At the HSE06 level, Hg2Sn2Bi3As [C2] shows a density of states within about 0.4 eV of the Fermi level of 0.094 states/eV per atom. According to r2SCAN+SOC, Ti5S2Se6Te2 [P3m1] (+1% biaxial strain in the (0001) plane) has a density of states within about 0.4 eV of the Fermi level of 0.393 states/eV per atom. At the PBEsol level, ZrZnAlIn [Pmmm] shows a density of states within about 0.4 eV of the Fermi level of 0.272 states/eV per atom, a highest zone-centre vibration of the computed cell of 316.3 cm⁻¹ and an energy of mixing from ZrZnAl2 and ZrZnIn2 in the P4/mmm structure of 21.79 meV/atom. According to PBEsol, Mg2RuIn2Ga [C2/m, No. 12] has a density of states within about 0.4 eV of the Fermi level of 0.427 states/eV per atom, a shear modulus (Hill average) of 42.55 GPa, a Young's modulus (Hill average) of 109.4 GPa, a highest zone-centre vibration of the computed cell of 280.3 cm⁻¹, a Poisson's ratio (Hill average) of 0.285 and a longitudinal speed of sound in a polycrystal of 4.682 km/s. According to PBEsol, Ir2Co5NiGe4 [Fmm2, No. 42] has a density of states within about 0.4 eV of the Fermi level of 1.015 states/eV per atom, a spin polarisation near the Fermi level of -53.34 % and a largest spin moment on one atom of 1.281 μB. According to PBEsol, CsCl-type ruthenium aluminide has a density of states within about 0.4 eV of the Fermi level of 0.773 states/eV per atom, a shear modulus (Hill average) of 114.7 GPa, a Young's modulus (Hill average) of 293.3 GPa, an elastic constant C11 of 338.4 GPa, an elastic constant C12 of 162.0 GPa and an elastic constant C44 of 136.7 GPa. Experiment gives RuAl (Pm-3m) a shear modulus of 106 GPa (polycrystal, experimental column of Table 8) and a Young's modulus of 267 GPa. At the LDA level, PtIn [R-3m, No. 166] shows a density of states within about 0.4 eV of the Fermi level of 0.367 states/eV per atom. At the LDA level, CuInGa4O8 [F-43m] shows a density of states within about 0.4 eV of the Fermi level of 0.465 states/eV per atom and a largest spin moment on one atom of 0.059 μB. According to r2SCAN, La4CdNiO4 [Cmmm, No. 65] has a density of states within about 0.4 eV of the Fermi level of 0.473 states/eV per atom and a highest zone-centre vibration of the computed cell of 505.4 cm⁻¹. At the HSE06 level, SrCd2AgZn [Fmm2] shows a density of states within about 0.4 eV of the Fermi level of 0.459 states/eV per atom and a highest zone-centre vibration of the computed cell of 171.7 cm⁻¹. According to r2SCAN+SOC, W2TiMoTe8 [P-6m2] (-1.5% uniaxial strain along [11-20]) has a density of states within about 0.4 eV of the Fermi level of 0.229 states/eV per atom. At the r2SCAN+rVV10 level, Pt2Cu3Ni3 [Fmmm] shows a density of states within about 0.4 eV of the Fermi level of 0.984 states/eV per atom, a spin polarisation near the Fermi level of -47.00 %, a largest spin moment on one atom of 0.730 μB and an energy of mixing from PtNi3 and PtCu3 in the Pm-3m structure of 57.56 meV/atom.